Within r²SCAN, YPtGa6 intermetallic (P4/mmm) is found to have a modulus of rigidity (G) of 22.5 GPa, a tensile modulus of 62.5 GPa, a lateral contraction ratio ν of 0.39, a mass density of 7.93 g/cm3, a bulk modulus B of 94.0 GPa and a universal anisotropy of 0.43.
Within r²SCAN, Hf4ScC3N2 (R-3m) is found to have a volume per atom of 12 Å³/atom.
Experimentally, BaCuFeF7 (Cc) has a volume of 13.19 Å³/atom (diffraction). Within r²SCAN+U, BaCuFeF7 (barium copper iron fluoride) (Cc) is found to have a volume per atom of 13 Å³/atom.
Rb3Ho2ErO6 (rubidium holmium erbium oxide) (C2/m) was studied in HSE (remark: 4f levels left out), where its calculated direct band gap equals 5.21 eV.